{"compound": "ordered SnS0.2Se0.8", "space_group": "C2/m", "method": "PBEsol", "V/N [Å3/atom]": 25.8}
{"compound": "Ni3AgIn4", "space_group": "P4/mmm", "system": "P4/mmm order with 33% unlike pairs", "method": "PBEsol", "V/N [Å3/atom]": 16.0}
{"compound": "Ir2Ti", "space_group": "Pnma", "method": "HSE06", "V/N [Å3/atom]": 14.4}
{"compound": "UNa2F8", "space_group": "I4/mmm", "system": "(001)-plane biaxial strain: +2.4%", "method": "HSE06", "V/N [Å3/atom]": 15.6}
{"compound": "AlB3NP3", "space_group": "Pm", "method": "MACE-MPA-0 (machine-learned potential)", "V/N [Å3/atom]": 11.7}
{"compound": "Tl2TeCl4I2", "space_group": "I4/m", "method": "sX-LDA", "V/N [Å3/atom]": 30.8}
{"compound": "TaVS4", "space_group": "P2_12_12", "method": "PBEsol", "V/N [Å3/atom]": 17.4}
{"compound": "SnInPtCa", "space_group": "Cmc2_1", "system": "pressure: 2 GPa", "method": "PET-MAD-S 1.6 (machine-learned potential)", "V/N [Å3/atom]": 22.1}
{"compound": "Be2GeSiAs4", "space_group": "P1", "method": "HSE06", "V/N [Å3/atom]": 19.3}
{"compound": "AlNi2NaSe4", "space_group": "I-42m", "method": "PET-OMat-S (machine-learned potential)", "V/N [Å3/atom]": 21.6}
{"compound": "C24H22N2O4", "space_group": "P-1", "system": "pressure: 1.5 GPa", "method": "r2SCAN+D3(BJ)", "V/N [Å3/atom]": 8.1, "expt.": "C24H22N2O4 (P-1) at ambient pressure: volume = 9.49 Å³/atom (293 K, diffraction)"}
{"compound": "SnGe12Si", "space_group": "R3m", "method": "PET-OMAD-S (machine-learned potential)", "V/N [Å3/atom]": 23.3}